{"formula": "Li3NbSTe3", "sg": "R3m", "xc": "hybrid DFT (HSE06)", "calculated minimum direct band gap [eV]": 2.755}
{"formula": "BaO3Zr", "sg": "Pm-3m", "case": "at the lattice parameters of BaMoO3", "experiment": "unstrained BaO3Zr (Pm-3m): Poisson's ratio = 0.31, Debye temperature = 544 K (from elastic constants, ultrasonic pulse echo)", "xc": "DFT (PBEsol)", "Poisson's ratio νH in the Hill approximation": 0.284, "longitudinal sound velocity vl (polycrystalline) [km s⁻¹]": 7.976, "shear sound speed (polycrystalline) [km s⁻¹]": 4.381, "Debye temperature from elastic wave velocities [K]": 614.6}
{"formula": "B6N5P", "sg": "P-6m2", "xc": "PBE+D3", "remark": "doubtful: it includes the strain energy of another functional's geometry", "E_f [eV atom⁻¹]": -0.50}
{"formula": "HfGeSi2O8", "sg": "Pmmm", "case": "+2.4% uniaxial strain along [100]", "xc": "DFT (PBE)", "calculated energy gap [eV]": 1.57}